Sn₂MgS₂Se in Immm, #71, in the unit cell of MgPb₂S₂Se
functional: HSE06
calculated band-gap energy: 0.58 eV

PbZnO₃ in R3̄, #148
functional: HSE06
calculated band-gap energy: 1.39 eV

Sn5S3Se2 in Immm
functional: vdW-DF3-opt1
calculated band-gap energy: 0.00 eV
lab value: SnS0.60Se0.40 (alloy, Pnma): band gap = 1.13 eV (nanostructure, diffuse reflectance)

RuO₄ in I4̄2m, #121, pressure: 6 GPa
functional: HSE06+D3
calculated band-gap energy: 3.30 eV

ordered Au₂Te₀.₅Se₂.₅ in I4/m, #87
functional: r2SCAN
calculated band-gap energy: 0.00 eV

Sc₂Se₃ in Immm, #71
functional: LDA
calculated band-gap energy: 0.27 eV
lab value: Sc2Se3 (Fddd): band gap = 2.13 eV

CoNiAl2 in Pmc21
functional: HISS
remark: doubtful: it relaxed to a cell whose proportions differ from the given one's by over 8%
calculated band-gap energy: 0.00 eV

Bi₂SnZnK₂ in P3m1, #156
functional: optB86b-vdW
calculated band-gap energy: 0.00 eV

LiInK₂TeSe in I2₁2₁2₁, #24
functional: AM05
calculated band-gap energy: 0.22 eV

Cu₂MgSiS₄ in Pmn2₁, #31, +0.5% (001) biaxial strain
functional: r2SCAN
calculated band-gap energy: 2.18 eV
lab value: unstrained Cu2MgSiS4 (Pmn21): band gap = 3.2 eV (powder, UV/Vis/NIR diffuse reflectance)

ordered CuSn₀.₅Si₀.₅O₃ in Pmm2, #25, in the unit cell of Cu₂SnGeO₆
functional: v2-sregTM
calculated band-gap energy: 0.56 eV

ordered Na₀.₅Li₁.₅BeS₂ in Cm, #8, pressure: 4 GPa
functional: r²SCAN+D3(BJ)
calculated band-gap energy: 4.68 eV

KLuSe2 in P-3m1, +2% biaxial strain in the (10-10) plane, other dimensions held
functional: HSE06
calculated band-gap energy: 2.93 eV

rock salt CaO in Fm3̄m, #225, applied [110]–[001] shear of +3%
functional: LDA
calculated band-gap energy: 3.42 eV
lab value: unstrained CaO (rocksalt, Fm-3m): band gap = 6.9 eV

KMgBN2 in I-4m2
functional: HSE06
calculated band-gap energy: 2.20 eV

Ga₂GeTe in I4̄2d, #122, +1% (001) biaxial strain
functional: r2SCAN
calculated band-gap energy: 0.64 eV

ScRbTe₂ in R3̄m, #166
functional: DD-RSH-CAM+SOC
calculated band-gap energy: 1.66 eV

KF2H in P63/mmc
functional: PBEsol
calculated band-gap energy: 6.72 eV

InSbS₂ in P4/mmm, #123
functional: MS-B86bl
calculated band-gap energy: 0.00 eV

ordered Sc₀.₂₅In₀.₂₅Al₀.₅N in P2/m, #10, +2% (001) biaxial strain
functional: OFR2
calculated band-gap energy: 2.01 eV

NiPtHf₂Ge₂ in R3m, #160
functional: GW (G0W0 from r²SCAN)
calculated band-gap energy: 1.23 eV

Ba2SeTe in P4/mmm
functional: r²SCAN50
calculated band-gap energy: 4.71 eV

AlPtNiMn in F4̄3m, #216
functional: MS0
calculated band-gap energy: 0.00 eV

BaFeO3 in Pm-3m, -2.25% biaxial strain in the (001) plane
functional: PBEsol+DMFT
calculated band-gap energy: 0.00 eV